DFT results

## Nb-W-Mo-Co compound NbW<sub>2</sub>Mo<sub>3</sub>Co<sub>7</sub> in R3m, #160
r²SCAN results
magnetic moment: 0.8 μB per atom

## magnesium cobalt tin oxide MgCoSn<sub>2</sub>O<sub>6</sub> in R3, #146
PBEsol results
magnetic moment: 0.3 μB per atom

## Co-Cu compound Co<sub>4</sub>Cu<sub>3</sub> in I4/mmm, #139, -1% uniaxial deformation along [100]
HSE06 results
remark: doubtful: the cells may be in different spin or electronic states, so their differences needn't come from the stated change
magnetic moment: 1.1 μB per atom

## Fe-Co-Pt-Ni compound Fe<sub>6</sub>CoPt<sub>2</sub>Ni in P4mm, #99, P = 2.5 GPa
TM results
magnetic moment: 2.0 μB per atom

## vanadium copper oxide V<sub>4</sub>Cu<sub>5</sub>O<sub>12</sub> in C2/c, #15
r²SCAN+rVV10 results
magnetic moment: 0.1 μB per atom

## plutonium platinum silicide PuPt<sub>2</sub>Si<sub>2</sub> in P4/nmm, #129, (001) in-plane biaxial strain of +0.5%
vdW-DF2 results
remark: not the ground state
magnetic moment: 1.1 μB per atom

## CuNpOP in P4/nmm, #129
PBEsol+SOC results
magnetic moment: 0.7 μB per atom

## Mn-Fe-Pt-Ni compound MnFePtNi<sub>5</sub> in Amm2, #38, at the lattice parameters of MnFeCoNi<sub>5</sub>
v2-sregTM results
magnetic moment: 1.2 μB per atom

## chromium iron rhodium germanide CrFeRhGe in F-43m, #216
r²SCAN results
magnetic moment: 0.8 μB per atom
experiment: CrFeRhGe (alloy, Fm-3m): saturation moment per atom = 0.725 μB (3 K, saturation magnetisation from M-H curve)

## VMnPt₄Al₂ in P4mm, No. 99, strained +2.25% in shear between [100] and [001]
HSE06 results
magnetic moment: 0.0 μB per atom

## S<sub>2</sub>Se<sub>2</sub>SnV in Pm, #6
LDA results
magnetic moment: 0.1 μB per atom

## Hf-Rh-Co-Ga compound HfRhCoGa in F-43m, #216, applied [110]–[001] shear of +1.2%
r²SCAN results
magnetic moment: 0.3 μB per atom

## magnesium vanadium oxide MgV<sub>2</sub>O<sub>5</sub> in Cmcm, #63
HSE12 results
magnetic moment: 0.2 μB per atom

## Cr-Zn compound CrZn<sub>12</sub> in Im-3, #204
r²SCAN results
remark: not the ground state
magnetic moment: 0.3 μB per atom

## TiMnCoGa in F-43m
r²SCAN results
remark: doubtful
magnetic moment: 1.1 μB per atom

## Mn-Ni compound MnNi<sub>5</sub> in P-62m, #189
PBEsol+SOC results
magnetic moment: 1.0 μB per atom

## Co-Cu compound CoCu<sub>2</sub> in P-3m1, #164, +3% biaxial strain in (0001), no Poisson relaxation
r²SCAN results
magnetic moment: 0.6 μB per atom

## Ta-Co-Ag compound TaCo<sub>6</sub>Ag<sub>5</sub> in Cmmm, #65
vdW-DF2 results
magnetic moment: 0.6 μB per atom

## Fe-Mn compound Fe<sub>5</sub>Mn<sub>3</sub> in I4/mmm, #139
SCAN+rVV10 results
remark: doubtful
magnetic moment: 1.9 μB per atom

## hexagonal uranium disilicide, +3% biaxial strain in (10-10), no Poisson relaxation
PBEsol results
magnetic moment: 0.6 μB per atom

## CsMnBr<sub>3</sub> (cesium manganese tribromide) in Pm-3m, #221
PBEsol results
magnetic moment: 0.0 μB per atom

## strontium copper oxide SrCuO<sub>2</sub> in Cmcm, #63, +1% uniaxial deformation along [010]
LDA results
magnetic moment: 0.0 μB per atom

## barium ruthenium zinc oxide Ba<sub>2</sub>RuZnO<sub>6</sub> in I4/mmm, #139, at the lattice parameters of Sr<sub>2</sub>RuZnO<sub>6</sub>
WC results
magnetic moment: 0.2 μB per atom

## Co<sub>2</sub>Ga<sub>2</sub>Ir<sub>2</sub>NiZn in P4mm, #99
rVV10 results
magnetic moment: 0.3 μB per atom

## PrAgAl3 in I4mm, -0.75% biaxial strain in the (100) plane
HSE06 results
magnetic moment: 0.4 μB per atom

## Rh-Ni-Fe compound Rh<sub>4</sub>NiFe<sub>5</sub> in P3m1, #156
PBEsol results
magnetic moment: 1.4 μB per atom

## Co-Cu-Al compound Co<sub>2</sub>Cu<sub>5</sub>Al in R-3m, #166, -0.75% uniaxial deformation along [0001]
r²SCAN results
magnetic moment: 0.4 μB per atom

## Y-Ir-Co compound Y<sub>2</sub>Ir<sub>2</sub>Co in Immm, #71, P = 15 GPa
TPSS results
magnetic moment: 0.2 μB per atom

## V-Mn-Ir-Ni compound VMnIrNi in Pmmm, #47, at the lattice parameters of VMnIrRh
PBEsol results
remark: doubtful
magnetic moment: 0.5 μB per atom

## Co-Ni compound CoNi in Pmma, #51, P = 20 GPa
r²SCAN results
magnetic moment: 1.3 μB per atom
experiment: CoNi (Fm-3m) at ambient pressure: saturation moment per atom = 1.2 μB (extrapolated to 0 K and infinite field, magnetic induction)

## Fe-Pd compound Fe<sub>7</sub>Pd in I4/mmm, #139
HSE06 results
magnetic moment: 2.6 μB per atom

## Co-Au compound CoAu<sub>5</sub> in P4/mmm, #123, (001) in-plane biaxial strain of -0.75%
PBEsol results
magnetic moment: 0.3 μB per atom